DFT results

## ordered Hf$_{0.5}$Zr$_{0.5}$Cl$_4$ [P2, no. 3]
HSE06@PBE results
calculated bandgap energy: 5.23 eV

## C11b Cr2Al [I4/mmm], (100) surface, 4.4 Å film
PET-OMat-S (machine-learned potential) results
surface formation energy: 2.64 J m⁻²

## niobium tungsten sulfide NbW$_2$S$_6$, isolated sheet
r²SCAN results
a-axis lattice constant: 3.250 Å
b lattice parameter: 16.91 Å
separation of the outermost nuclei along the surface normal: 3.116 Å

## Al$_{10}$As$_2$Sb$_5$P$_3$ [Pm, no. 6]
PET-OMAD-S (machine-learned potential) results
VRH shear modulus G: 32.17 GPa
aggregate Young's modulus Y (VRH): 82.21 GPa
highest Γ-point phonon frequency of the simulation cell: 415.2 cm⁻¹
Al$_5$AsSb$_4$–Al$_5$AsP$_4$ mixing energy (R3m endmembers as reference): 25.43 meV/atom

## HfSiC2 [R3m], As substituting for C (next to 1 Hf and 3 Si), 1 in 14
LDA results
a-axis lattice constant: 3.310 Å
c-axis length: 16.70 Å
average nearest-neighbor distance at the 4-coordinate dopant site: 2.502 Å
relative change in volume per atom: 3.708 %

## titanium manganese silicide TiMnSi$_2$ [Pmn2$_1$, no. 31], (100) slab, film thickness 7.5 Å
GGA-PBEsol results
magnetization M: 0.23 μB per atom

## β-Ge3N4 [P63/m], neutral Ge vacancy, 28-atom cell
HSEsol results
calculated largest spacing between adjacent energy levels near the Fermi level: 1.218 eV
calculated energy separation between the highest filled and lowest empty states: 0.000 eV
M$_{tot}$ per cell: 4 μB
largest local spin magnetic moment μ$_{spin}$: 0.802 μB

## rhombohedral perovskite BiAlO$_3$(11$\bar{2}$0), film thickness 10.7 Å
optB88-vdW results
electron affinity: 3.96 eV

## HfZr7N8 [C2/m]
r²SCAN results
mean bond length at the N site for 6-fold coordination: 2.290 Å

## HfWCN [P3m1, no. 156], Zr$_\text{Hf}$ defect, site fraction 1/9
PW91 results
remark: doubtful: it includes the strain energy of another functional's geometry
substitution energy: 0.08 eV

## scandium indium nitride Sc$_2$InN$_3$ [C2/m, no. 12]
GGA-PBE results
remark: doubtful: it includes the strain energy of another functional's geometry
formation energy per atom: -1.32 eV atom⁻¹

## In$_2$AlGaAs$_3$Sb [Pm, no. 6]
PBE+D4 results
calculated energy separation between the highest filled and lowest empty states: 0.017 eV

## zinc blende SnC(110), slab thickness 8.9 Å, H-passivated
r²SCAN results
IP: 4.66 eV

## TaWMo [Cmmm], (010) surface, 13.5 Å film
EAM (force field) results
surface formation energy: 2.29 J m⁻²

## In3Al3N4P2 [P3m1]
LAK results
remark: doubtful: it includes the strain energy of another functional's geometry
formation energy per atom: -0.40 eV atom⁻¹

## ZrGa$_3$ intermetallic [I4/mmm, no. 139]
SevenNet-0 (machine-learned potential) results
mean atomic volume: 17.6 Å³ per atom
experimental value: volume = 17.21 Å³/atom (diffraction)

## ordered Ge$_{0.5}$Si$_{0.5}$O$_2$(110) [C222$_1$, no. 20], film thickness 10.2 Å
LDA results
IP: 8.38 eV

## InAlPAs [Pm, no. 6]
GGA-PBEsol results
mean atomic volume: 24.1 Å³ per atom

## TaNb$_2$CN$_2$ [Imm2, no. 44]
GGA-PBE results
density of states within about 0.2 eV of the Fermi energy: 0.364 states/eV per atom

## niobium nitride NbN [I4$_1$md, no. 109], v$_\text{N}$ (q = 0) defect, N-rich environment, 36 atoms per supercell
GGA-PBE results
energy of formation: 4.05 eV

## Mg$_2$GeSiO$_6$ [R3, no. 146]
rigid-ion Morse (force field) results
VRH shear modulus G: 88.37 GPa
aggregate Young's modulus Y (VRH): 230.2 GPa
elastic constant C$_{11}$: 382.4 GPa
elastic constant C$_{12}$: 158.6 GPa
elastic constant C$_{13}$: 88.77 GPa
elastic constant C$_{33}$: 327.3 GPa

## GeBi2Te4, Sb substituting for Te (3-fold site) in a sheet, 1 in 16
GGA-PBE results
M$_{tot}$ per cell: 0.981 μB
largest local spin magnetic moment μ$_{spin}$: 0.078 μB

## LiZnP [F-43m], (110) surface, 10.2 Å film
WC results
IP: 4.02 eV

## niobium chromium carbide NbCrC [P4/nmm, no. 129], (100) slab, film thickness 6.2 Å
r²SCAN results
remark: doubtful
work function: 3.84 eV